{"formula": "PtTe2", "case": "isolated sheet", "xc": "MS2", "remark": "without LO-TO splitting", "top optical phonon [cm-1]": 189}
{"formula": "Hf2Ti2C3N", "sg": "R3m", "case": "-1.6% uniaxial strain along [1-100]", "xc": "PBE", "lattice constant a [Å]": 3.141, "lattice constant c [Å]": 30.98, "density [g/cm³]": 9.370, "mean distance to the nearest neighbour [Å]": 2.195, "shortest distance from Ti to its first shell of neighbours [Å]": 2.138, "longest distance from Ti to its first shell of neighbours [Å]": 2.256}
{"formula": "SrPbZr2O6", "sg": "P4/mmm", "xc": "r²SCAN+rVV10", "energy of formation [eV/atom]": -3.2}
{"formula": "SiTeBr2", "sg": "C2/m, No. 12", "xc": "LDA", "remark": "doubtful", "density of states within about 0.2 eV of the Fermi level [states/eV per atom]": 0.300}
{"formula": "GaAlPN", "sg": "Pmm2", "xc": "LDA", "remark": "doubtful", "density of states within about 0.2 eV of the Fermi level [states/eV per atom]": 0.043}
{"formula": "Cu2MoS4", "case": "isolated sheet", "xc": "PBE", "ionization energy [eV]": 5.6}
{"formula": "ordered Ta0.5Nb0.5P", "sg": "Imm2, No. 44", "case": "biaxially strained by +1.6% in the (001) plane", "xc": "PBE", "lattice constant a [Å]": 3.385, "lattice constant b [Å]": 3.400, "lattice constant c [Å]": 11.26, "density [g/cm³]": 8.606, "mean distance to the nearest neighbour [Å]": 2.544, "shortest distance from P to its first shell of neighbours [Å]": 2.544}
{"formula": "ordered Sc0.75In0.25N", "sg": "R-3m, No. 166", "case": "biaxially strained by -3% in the (0001) plane", "xc": "PBEsol", "hole mass (harmonic mean over directions) [m_e]": 0.387, "mean in-plane stress, positive in tension [GPa]": -15.71}
{"formula": "Co2Ag2AlSb", "sg": "P3m1, No. 156", "case": "lattice fixed to that of Co2Ag2AlAs", "xc": "PBE", "density of states within about 0.2 eV of the Fermi level [states/eV per atom]": 0.714}
{"formula": "Be2TaVB2", "sg": "P-6m2, No. 187", "xc": "LDA", "remark": "doubtful: it includes the strain energy of another functional's geometry", "energy of formation [eV/atom]": -0.6}
{"formula": "C", "sg": "Fmmm", "case": "+2% uniaxial strain along [100], other dimensions held", "experiment": "unstrained C (diamond II, Fd-3m): band gap = 5.47 eV", "xc": "GFN1-xTB (tight binding)", "computed band gap [eV]": 0.0}
{"formula": "reidite (ZrSiO4)", "sg": "I41/a", "experiment": "ZrSiO4 (I41/amd): band gap = 7.1 eV (estimate from synchrotron-excited luminescence spectra)", "xc": "LDA", "computed band gap [eV]": 4.1}
{"formula": "Ba3Y2O5F2", "sg": "I4/mmm, No. 139", "xc": "PBEsol", "density [g/cm³]": 5.498, "mean distance to the nearest neighbour [Å]": 2.375, "lattice constant a [Å]": 4.374, "lattice constant c [Å]": 22.35, "mean distance from the Y site to its 5 nearest neighbours [Å]": 2.190}
{"formula": "TiSi2O6", "sg": "C222, No. 21", "case": "at p = 3 GPa", "xc": "HSE06", "computed smallest direct gap [eV]": 6.200}
{"formula": "ZrV2N3", "sg": "Immm", "case": "on the lattice of ZrTi2N3", "xc": "PBE", "density of states within about 0.2 eV of the Fermi level [states/eV per atom]": 0.719}
{"formula": "KAgPdBr4", "sg": "Pmmm, No. 47", "xc": "PET-MAD-S 1.6 (machine-learned potential)", "lowest optical phonon at the zone centre (negative if imaginary) [cm⁻¹]": 14.09}
{"formula": "wurtzite InAs", "case": "+1.5% shear deformation between [1-100] and [11-20]", "xc": "PET-MAD-S 1.6 (machine-learned potential)", "lowest optical phonon at the zone centre (negative if imaginary) [cm⁻¹]": 48.22}
{"formula": "Nb2MoRu9", "sg": "P4/mmm, No. 123", "case": "biaxially strained by -3% in the (110) plane", "xc": "PET-OMat-S (machine-learned potential)", "energy relative to the unstrained cell [meV/atom]": 44.55, "mean in-plane stress, positive in tension [GPa]": -16.97}
{"formula": "MnO2", "sg": "P42nm, No. 102", "case": "biaxially strained by +1% in the (001) plane", "xc": "PBE", "strain normal to the (001) plane [%]": -0.733}
{"formula": "Ga3AlAs4", "sg": "P-4m2", "case": "+2% biaxial strain in the (001) plane", "experiment": "Ga0.75Al0.25As (alloy, F-43m): band gap = 1.81 eV (film, 300 K, direct, reflectivity)", "xc": "r²SCAN+D3(BJ)", "computed band gap [eV]": 1.1}
{"formula": "Pr2CuO4", "sg": "I4/mmm, No. 139", "experiment": "volume = 13.69 Å³/atom (diffraction)", "xc": "PBEsol", "volume [Å³/atom]": 13}
{"formula": "K2Hg3Ge2Te8", "sg": "C2", "xc": "PET-OMat-S (machine-learned potential)", "energy of formation [eV/atom]": -0.3}
{"formula": "Fe3PdPtNi", "sg": "P3m1, No. 156", "xc": "EAM (force field)", "lowest optical phonon at the zone centre (negative if imaginary) [cm⁻¹]": 118.1}
{"formula": "BaCaTi2O6", "sg": "P4/mmm", "xc": "SevenNet-l3i5 (machine-learned potential)", "volume [Å³/atom]": 12}
{"formula": "Ba3Ti2PbO9", "sg": "Cmmm, No. 65", "xc": "PBE", "remark": "doubtful", "hole mass (harmonic mean over directions) [m_e]": 1.432}
{"formula": "CaRu2SnO6", "sg": "R32, No. 155", "xc": "PBE", "density of states within about 0.2 eV of the Fermi level [states/eV per atom]": 0.609, "spin polarisation near the Fermi level [%]": -38.15, "largest spin moment on one atom [μB]": 0.909}
{"formula": "CrAlF5", "sg": "Immm, No. 71", "case": "lattice fixed to that of CrGaF5", "xc": "PBEsol", "mean distance to the nearest neighbour [Å]": 1.870, "mean distance from the Al site to its 6 nearest neighbours [Å]": 1.861}
{"formula": "CoAuCu", "sg": "P3m1, No. 156", "case": "at p = 10 GPa", "xc": "PET-OMat-S (machine-learned potential)", "volume [Å³/atom]": 13}
{"formula": "Hg3S2Se", "sg": "P3m1, No. 156", "case": "at p = 6 GPa", "xc": "Stillinger-Weber (force field)", "remark": "without LO-TO splitting", "top optical phonon [cm-1]": 371}
{"formula": "rhombohedral KNbO3", "case": "uniaxial strain ε = +1% along [0001]", "xc": "PET-MAD-S 1.6 (machine-learned potential)", "energy relative to the unstrained cell [meV/atom]": 0.787, "uniaxial stress, positive in tension [GPa]": 1.874}
{"formula": "AgAl5Se8", "sg": "F-43m, No. 216", "xc": "HSE06@PBE", "computed band gap [eV]": 1.3}
{"formula": "ordered Mg0.5Hg0.25Zn0.25S", "sg": "Cm, No. 8", "xc": "PBEsol", "hole mass (harmonic mean over directions) [m_e]": 0.612, "shear modulus (Hill average) [GPa]": 19.51, "Young's modulus (Hill average) [GPa]": 53.01}